{"compound": "NaZn2BO3F2", "space_group": "R-3c", "system": "at 5 GPa", "method": "HSE06@PBE", "computed smallest direct gap [eV]": 5.521}
{"compound": "InScN2", "space_group": "P3m1", "method": "GW (G₀W₀@PBE)", "computed smallest direct gap [eV]": 2.116}
{"compound": "calcite-type aluminum orthoborate", "method": "GW (G₀W₀@PBE)", "computed smallest direct gap [eV]": 8.706}
{"compound": "ordered CuIn0.5Ga0.5O2", "space_group": "P-3m1, No. 164", "system": "+1.2% (0001) biaxial strain", "method": "r2SCAN+rVV10", "computed smallest direct gap [eV]": 1.181}
{"compound": "SiGe", "space_group": "R3m", "method": "HSEsol", "computed smallest direct gap [eV]": 1.114}
{"compound": "orthorhombic tridymite (silica)", "space_group": "C222_1, No. 20", "experimental value": "SiO2 (P42/mnm): optical gap 8.75 eV (single crystal, 290 K, optical absorption threshold)", "method": "PBEsol", "computed smallest direct gap [eV]": 5.562}
{"compound": "TiSi3O8", "space_group": "R3m, No. 160", "method": "HSE06", "computed smallest direct gap [eV]": 6.119}
{"compound": "K2BaSnO4", "space_group": "C2/m", "system": "+2.4% biaxial strain in the (100) plane", "method": "HSE06@PBE", "computed smallest direct gap [eV]": 3.246}
{"compound": "GaAl2B3N6", "space_group": "Cm", "system": "-0.75% uniaxial strain along [010]", "method": "vdW-DF-C09", "computed smallest direct gap [eV]": 2.054}
{"compound": "Cd2PbSSe2", "space_group": "I-4m2", "method": "revPBE+D3(BJ)", "computed smallest direct gap [eV]": 1.118}
{"compound": "Sr2HfSnO6", "space_group": "P4/mmm, No. 123", "system": "at 4.5 gigapascals", "method": "HSE06@PBE", "computed smallest direct gap [eV]": 4.767}
{"compound": "ordered Ge1.5Si1.5N4", "space_group": "Pm, No. 6", "system": "+1% strain along the [001] axis, no transverse cell relaxation", "method": "PBEsol+D3(BJ)", "computed smallest direct gap [eV]": 3.062}